ordered Hf$_{1.5}$Ti$_{0.5}$N (Amm2, No. 38) (uniaxial strain ε = -1.2% along [001]) was studied in PBE, where its volume equals 14.6 Å³/atom.
rock-salt ScSe was studied in MACE-MPA-0 (machine-learned potential), where its volume equals 20.3 Å³/atom. Measurements on it find a volume of 20.09 Å³/atom (diffraction).
Within r2SCAN, antifluorite Cu$_2$Se is found to have a volume of 16.1 Å³/atom. When Cu2Se (F-43m) is measured, the volume is 16.60 Å³/atom (diffraction).
Within PET-OMAD-S (machine-learned potential), La$_2$NiS$_6$Zn (R$\bar{3}$, No. 148) (external pressure of 4 GPa) is found to have a volume of 18.2 Å³/atom.
Within Stillinger-Weber (force field), ordered Hg$_{0.25}$Cd$_{0.75}$S$_{0.75}$Se$_{0.25}$ (P3m1, No. 156) is found to have a volume of 25.6 Å³/atom.
Within r2SCAN, Al$_2$As$_3$Ga (Cm, No. 8) (Cm ordering, 44% unlike pairs) is found to have a volume of 22.8 Å³/atom.
Within PBEsol, ordered Li$_{0.8}$Na$_{0.2}$F (I4/mmm, No. 139) is found to have a volume of 9.1 Å³/atom.
Within PBEsol, Mg$_6$S$_4$SeTe (P3m1, No. 156) is found to have a volume of 24.7 Å³/atom.